First-principles data

We ran r²SCAN0 on Ru2Ge3 (P-4c2) (on the r2SCAN structure) and found that its calculated smallest direct band-gap energy E_g,dir is 1.50 eV. When it is measured, the band gap is 0.34 eV (tetragonal high-temperature phase, high-temperature phase, gap derived from resistivity, resistivity vs temperature).
When MoF5 (No. 12) is calculated with vdW-DF2, the E_f is -2.72 eV/atom. Measurements on it find a formation enthalpy of -1387 kJ/mol, or -2.396 eV/atom (alkaline hydrolysis calorimetry).
We ran BEEF-vdW on WZnBa2O6 (No. 225) and found that its E_f is -2.49 eV/atom.
We ran HSEsol on PbFeO4B (No. 62) and found that its isotropic shear modulus is 38.5 GPa, its orientation-averaged Young's modulus is 98.2 GPa, its polycrystalline Poisson's ratio ν is 0.276, its second-order elastic constant C11 is 64.4 GPa, its second-order elastic constant C12 is 43.3 GPa and its second-order elastic constant C13 is 69.1 GPa.
When Sc2ZnS4 thiospinel (based on the r2SCAN crystal structure) is calculated with G0W0 from PBE, the calculated smallest direct band-gap energy E_g,dir is 1.89 eV. In the lab, it shows an optical gap of 2.1 eV (spinel, optical absorption).
When FeGe2 (No. 140) is calculated with DFT-r2SCAN, the E_f is 0.10 eV/atom.
When cubic Gd2O3 is calculated with vdW-DF2, the V/N is 16.8 Å³/atom. Measurements on it find a volume of 15.70 Å³/atom (diffraction).
We ran RPA on CoS2 (Pa-3) (on the r2SCAN structure) (remark: from ferromagnetic hcp Co) and found that its E_f is -0.40 eV/atom. Experimentally, CoS2 (Pa-3) has a formation enthalpy of -140.2 kJ/mol (298 K).
When LaOBr (No. 129) is calculated with B3LYP (remark: it relaxed far from the starting structure), the V/N is 34.1 Å³/atom. In experiments on LaOBr (P4/nmm), the volume is 21.31 Å³/atom (diffraction).
We ran B3LYP on Sn2BaS5 (No. 56) and found that its V/N is 28.1 Å³/atom. As measured, Sn2BaS5 (Pccn) has a volume of 25.21 Å³/atom (293 K, diffraction).
When ReK2H9 (No. 189) is calculated with r²SCANh, the unit cell dimension a is 9.504 Å and the cell parameter along the c axis is 5.516 Å. When ReK2H9 (P-62m) is measured, a = 9.607, c = 5.508 Å (hexagonal).
When 6H-perovskite MgBa3Sb2O9 is calculated with DFT (LDA), the V/N is 13.7 Å³/atom. In the lab, MgBa3Sb2O9 (P63/mmc) shows a volume of 14.21 Å³/atom (diffraction).
We ran r²SCAN0 on o-FeLuO3 and found that its V/N is 10.8 Å³/atom. Measurements on FeLuO3 (Pnma) find a volume of 10.94 Å³/atom (diffraction).
We ran DFT-PBEsol on Sn2Mn (No. 140) and found that its unit cell dimension a is 6.506 Å and its cell parameter along the c axis is 5.317 Å. Experiment gives Sn2Mn (I4/mcm) a = 6.66 Å (tI12).
When Sr3Cu2Sc2O5S2 (I4/mmm) is calculated with MS2, the E_f is -2.47 eV/atom.
When MnCoNiLi3O6 (No. 5) is calculated with HSEsol (remark: the highest of several in any direction), the LO phonon frequency at Γ is 730 1/cm.
When tetragonal WSi2 is calculated with SCAN, the bulk elastic modulus is 235 GPa. In the lab, WSi2 (I4/mmm) shows a bulk modulus of 222 GPa.
We ran revPBE on spinel Ti2LiO4 (No. 227) (remark: the same as without the splitting, since it is a metal in revPBE) and found that its highest Γ-point phonon frequency including LO-TO splitting is 608 1/cm.
We ran optB86b-vdW on Mn2BaAs2 (No. 139) and found that its V/N is 21.6 Å³/atom.
When SnMn3 (No. 194) is calculated with DFT-r2SCAN, the second-order elastic constant C33 is 152 GPa, the second-order elastic constant C44 is 41.9 GPa and the second-order elastic constant C66 is 40.6 GPa. Measurements on SnMn3 (P63/mmc) find a C33 of 165.3 GPa (hexagonal kagome, antiferromagnetic, single crystal, 300 K, resonant ultrasound spectroscopy), a C44 of 52 GPa (hexagonal kagome, antiferromagnetic, single crystal, 300 K, resonant ultrasound spectroscopy) and a C66 of 50.8 GPa (hexagonal kagome, antiferromagnetic, single crystal, 300 K, resonant ultrasound spectroscopy).
We ran DFT-HSE06 on Ti5Sr2Ba3O15 (No. 12) and found that its calculated band gap is 3.29 eV. In experiments on Ba0.6Sr0.4TiO3 (alloy, Pm-3m), the optical gap is 3.1 eV (ceramic, UV-vis absorption).
When ThOSe (P4/nmm) (on the r2SCAN structure) is calculated with HISS, the calculated smallest direct band-gap energy E_g,dir is 2.01 eV. In the lab, it shows a band gap of 1.65 eV (single crystal, single-crystal optical absorption).
When hP12-WB2 (P63/mmc) is calculated with LAK, the E_f is -0.28 eV/atom.
When monoclinic HfO2 (P21/c) (on the r2SCAN structure) is calculated with G0W0 from r²SCAN, the calculated smallest direct band-gap energy E_g,dir is 6.27 eV. Experimentally, it has a smallest direct gap of 5.61 eV (monoclinic, powder, 300 K, diffuse reflectance).